Simulation summary

CaFeOS (P21), +2.4% biaxial strain in the (100) plane; PBEsol+SOC; maximum site-projected spin moment: 3.211 μB; magnitude of the largest atomic orbital magnetic moment: 0.112 μB
F6 Fe1 Ni1 (R-3, No. 148); r²SCAN; net magnetic moment μ: 0.25 μB per atom
Ge3 Pt1 Sr1 (I4mm, No. 107), at a pressure of 5 GPa; r²SCAN; unit cell dimension a: 4.431 angstrom; unit-cell edge length c: 9.980 angstrom; density: 8.484 g/cm^3; avg. NN distance rNN: 2.623 angstrom; ⟨dNN⟩ (Pt site, 5-fold coordination): 2.470 angstrom; vs observed: Ge3 Pt1 Sr1 (BaNiSn3 type, I4mm) at ambient pressure: a = 4.486, c = 10.136 Å (powder, X-ray Rietveld refinement)
Al3PAs2 (Cmc21); r²SCAN+SOC; cell volume per atom: 22.1 Å³ per atom
Rb4PdPtH4 (Cmmm); r²SCAN+SOC; me*: 0.39 m₀
Ac1 Cs1 Se1 Te1 (R3m, No. 160), ε = +1% along [11-20], all other strain components zero; HISS; calculated band gap Eg: 2.97 eV
Ni1 Sr1 Zn2 (R3m, No. 160); DFT-LDA (remark: doubtful: it includes the strain energy of another functional's geometry); ΔEf: -0.21 eV per atom
Br5 Cl1 Cs1 In1 Zn1 (P1, No. 1); GGA-PBEsol; transverse wave speed cT in a polycrystalline solid: 1.244 km/s; Debye temperature (elastic): 126.6 K
anti-K2NiF4-type Ca4As2O; WC; calculated band gap Eg: 1.15 eV
RuPt (P4/nmm); DFT-LDA; density of states N(E) averaged over approximately EF ± 0.2 eV: 0.838 states/eV per atom; ⟨vF⟩: 5.475 10⁵ m/s
O2 Rb1 Sc1 (P6_3/mmc, No. 194), at a pressure of 1.5 GPa; HSE; cell volume per atom: 14.4 Å³ per atom; vs observed: O2 Rb1 Sc1 (P63/mmc) at ambient pressure: volume = 14.63 Å³/atom (diffraction)
Cs1 F6 Fr1 Pb2 (Fm-3m, No. 225); GGA-PBEsol; cell volume per atom: 22.4 Å³ per atom